Simulation summary

BaCaNb2O6 (space group P4/mmm), +0.75% uniaxial strain along [100]; r2SCAN (remark: doubtful); density of states within about 0.2 eV of the Fermi level: 0.252 states/eV per atom
LaSbO$_4$ (space group Cmc2$_1$, #36); LDA (remark: doubtful); hole mass (harmonic mean over directions): 2.215 m_e
Y2NiSiS6 (space group P4/mmm); LDA (remark: doubtful: it includes the strain energy of another functional's geometry); formation energy: -1.03 eV per atom
TaSi$_3$C$_2$Ge$_2$ (space group Cm, #8); MACE-MPA-0 (machine-learned potential); shear modulus (Hill average): 45.49 GPa; Young's modulus (Hill average): 119.9 GPa; Poisson's ratio (Hill average): 0.318; longitudinal speed of sound in a polycrystal: 5.187 km/s; transverse speed of sound in a polycrystal: 2.682 km/s; elastic Debye temperature: 368.6 K
ZnHgS$_2$ (space group P3m1, #156), under biaxial strain of -2.4% in the (0001) plane; PBEsol (remark: without LO-TO splitting); highest zone-center phonon frequency: 335 cm⁻¹
B20 CoSi (space group P2$_1$3, #198), (001)-plane biaxial strain: -4.5%, cell clamped out of plane; PET-OMat-S+D3(BJ) (machine-learned potential); lowest optical phonon at the zone centre (negative if imaginary): 228.5 cm⁻¹
TiMg$_2$SiO$_6$ (space group R3, #146); SevenNet-0 (machine-learned potential); shear modulus (Hill average): 83.36 GPa; Young's modulus (Hill average): 214.6 GPa; elastic constant C11: 320.0 GPa; elastic constant C12: 138.7 GPa; elastic constant C13: 82.83 GPa; elastic constant C33: 277.8 GPa
NbP (space group P6$_3$/mmc, #194), initial structure: wurtzite; PBE; density: 5.301 g/cm³; mean distance to the nearest neighbour: 2.451 Å; lattice constant a: 4.245 Å; lattice constant c: 4.974 Å; shortest distance from Nb to another atom: 2.451 Å [experimental value: NbP (tetragonal, I41md): density 6.5 g/cm³ (298 K)]
2H-WSe$_2$ (space group P6$_3$/mmc, #194), under 2 GPa pressure; PBEsol0; theoretical band gap: 1.83 eV [experimental value: WSe2 (P63/mmc) at ambient pressure: band gap 1.16 eV (single crystal, indirect, photocurrent spectroscopy)]
Al$_8$WTaTi$_2$ (space group Imm2, #44), uniaxially strained by +1.5% along [100]; PBEsol; lattice constant a: 3.943 Å; lattice constant b: 7.840 Å; lattice constant c: 12.06 Å; density: 6.025 g/cm³; mean distance to the nearest neighbour: 2.682 Å; shortest distance from Ta to its first shell of neighbours: 2.702 Å
Al$_2$GaP$_3$ (space group P3m1, #156); LDA; shear modulus (Hill average): 51.45 GPa; Young's modulus (Hill average): 129.5 GPa; elastic constant C11: 167.4 GPa; elastic constant C12: 55.22 GPa; elastic constant C13: 44.93 GPa
Zn$_3$CdS$_2$Te$_2$ (space group Cmm2, #35), under biaxial strain of -2% in the (010) plane; PBE+D3; energy relative to the unstrained cell: 5.604 meV/atom; mean in-plane stress, positive in tension: -1.735 GPa
cubic TiH$_2$, (110)-plane biaxial strain: -2.25%, cell clamped out of plane; WC; theoretical band gap: 0.00 eV [experimental value: unstrained TiH2 (Fm-3m): band gap 0 eV (metallic, no gap)]
SiSn (space group F-43m); GFN1-xTB (tight binding); volume: 27.4 Å³ per atom
rock-salt SnTe (space group Fm-3m); r2SCAN; longitudinal speed of sound in a polycrystal: 3.663 km/s; transverse speed of sound in a polycrystal: 2.198 km/s; elastic Debye temperature: 227.3 K [experimental value: longitudinal speed of sound 3250 m/s (ultrasonic pulse echo), transverse speed of sound 1838 m/s, or 1.838 km/s, Debye temperature 130 K (calorimetric, specific heat)]
corundum-type Rh$_2$O$_3$, under biaxial strain of +0.8% in the (0001) plane; PBE; volume: 10.9 Å³ per atom